Q: What does PET-OMat-S+D3(BJ) (machine-learned potential) give for In2Sb2S3Te3 [Cm]?
A: The enthalpy of formation is -0.36 eV atom⁻¹.

Q: What does DFT-LDA give for a nanosheet of TiSn₃S₇Se [Cm] (1 layer) (remark: doubtful: it includes the strain energy of another functional's geometry)?
A: The enthalpy of formation is -0.62 eV atom⁻¹.

Q: What does DFT (r2SCAN) give for Mg3CdSnSiO8 [R3m]?
A: The enthalpy of formation is -2.42 eV atom⁻¹.

Q: What does DFT (r2SCAN) give for InGaTeSe [Ima2]?
A: The enthalpy of formation is -0.46 eV atom⁻¹.

Task: estimate the DFT (PBE) result for cesium triiodide (CsI₃) [Pnma].
Answer: enthalpy of formation -1.00 eV atom⁻¹
In experiments on it, the formation enthalpy is -361.9 kJ/mol (298.15 K, National Bureau of Standards evaluation of measurements).

Q: What does DFT-LDA give for a sheet of GeSb2Se4 [R3m] (1 layer) (remark: doubtful: it includes the strain energy of another functional's geometry)?
A: The enthalpy of formation is -0.22 eV atom⁻¹.

Task: estimate the SCAN result for ordered Ge₀.₂₅Si₀.₇₅ [Pmc2₁] (remark: doubtful: it includes the strain energy of another functional's geometry).
Answer: enthalpy of formation 0.03 eV atom⁻¹

Q: What does DFT (PBEsol) give for Si₄C₃Sn [P3m1]?
A: The enthalpy of formation is 0.38 eV atom⁻¹.

Task: estimate the DFT (r2SCAN) result for a sheet of Sc2Se2Te [R-3m] (1 layer) (remark: doubtful: it includes the strain energy of another functional's geometry).
Answer: enthalpy of formation -1.72 eV atom⁻¹

Task: estimate the DFT (PBE) result for a nanosheet of arsenic selenide (As₂Se₃).
Answer: enthalpy of formation -0.11 eV atom⁻¹

Q: What does PET-MAD-S 1.6 (machine-learned potential) give for Zr₂TiNbN₄ [C2/m]?
A: The enthalpy of formation is -1.74 eV atom⁻¹.

Task: estimate the DFT (r2SCAN) result for Ti₂HfCN₂ [Immm].
Answer: enthalpy of formation -1.70 eV atom⁻¹

Q: What does DFT-LDA give for ordered Sn₀.₂₅Ge₀.₇₅Se [P2₁/m] (remark: doubtful: it includes the strain energy of another functional's geometry)?
A: The enthalpy of formation is -0.25 eV atom⁻¹.

Task: estimate the DFT (PBE) result for TiSiN2O [Cc].
Answer: enthalpy of formation -1.70 eV atom⁻¹

Task: estimate the DFT-LDA result for ordered In₀.₅Ga₀.₅Se [Pm] (remark: doubtful: it includes the strain energy of another functional's geometry).
Answer: enthalpy of formation -0.50 eV atom⁻¹

Q: What does r²SCAN+rVV10 give for 1T-SnSe2 [P-3m1] (remark: doubtful: it includes the strain energy of another functional's geometry)?
A: The enthalpy of formation is -0.45 eV atom⁻¹.
As measured, it has a formation enthalpy of -124.7 kJ/mol (298 K).

Task: estimate the DFT (r2SCAN) result for WGeSi [I4mm] (remark: doubtful: it includes the strain energy of another functional's geometry).
Answer: enthalpy of formation -0.06 eV atom⁻¹

Q: What does DFT (PBE) give for Co₂PtNi₂ [R3m] (remark: doubtful: it includes the strain energy of another functional's geometry)?
A: The enthalpy of formation is 0.05 eV atom⁻¹.

Task: estimate the rev-vdW-DF2 result for Sb₂SeTe₂ [R3m].
Answer: enthalpy of formation -0.15 eV atom⁻¹

Task: estimate the MS2 result for CoAsS [P213] (remark: doubtful: it includes the strain energy of another functional's geometry).
Answer: enthalpy of formation -0.60 eV atom⁻¹

Q: What does r²SCAN+rVV10 give for Y3Ni2PdAl3 [P-6]?
A: The enthalpy of formation is -0.72 eV atom⁻¹.

Q: What does r²SCAN+rVV10 give for a nanosheet of MnFeP₂Te₆ [R3] (1 layer) (remark: doubtful: it includes the strain energy of another functional's geometry)?
A: The enthalpy of formation is 0.08 eV atom⁻¹.

Q: What does DFT (PBEsol) give for Ge₃Si₂C [P3m1]?
A: The enthalpy of formation is 0.35 eV atom⁻¹.

Q: What does DFT-LDA give for Sc₂AlIn₃N₆ [C2/m]?
A: The enthalpy of formation is -0.99 eV atom⁻¹.

Q: What does LAK give for Cd₃F₂Br₂Cl₂ [Fmmm] (remark: doubtful: it includes the strain energy of another functional's geometry)?
A: The enthalpy of formation is -1.65 eV atom⁻¹.

Task: estimate the DFT (PBEsol) result for Ge2ZrTiO8 [P2/m].
Answer: enthalpy of formation -2.47 eV atom⁻¹

Task: estimate the rev-vdW-DF2 result for Sn₂Ge₄Se₃Te₃ [Cm] (remark: doubtful: it includes the strain energy of another functional's geometry).
Answer: enthalpy of formation -0.25 eV atom⁻¹

Q: What does optB86b-vdW give for TiSn₃S₈ [R3̄m]?
A: The enthalpy of formation is -0.74 eV atom⁻¹.

Q: What does DFT (PBE) give for LiAg₂In₂ [R3̄m]?
A: The enthalpy of formation is -0.14 eV atom⁻¹.

Q: What does DFT (PBE) give for a nanosheet of WSTe [R3m] (1 layer) (remark: doubtful: it includes the strain energy of another functional's geometry)?
A: The enthalpy of formation is -0.38 eV atom⁻¹.

Task: estimate the PET-MAD-S 1.6 (machine-learned potential) result for cubic potassium hexabromoplatinate.
Answer: enthalpy of formation -1.29 eV atom⁻¹
In experiments on K2PtBr6 (Fm-3m), the formation enthalpy is -1021.3 kJ/mol (298 K).

Q: What does DFT (PBE) give for ordered Ta₀.₅Nb₀.₅N [P6̄m2]?
A: The enthalpy of formation is -1.16 eV atom⁻¹.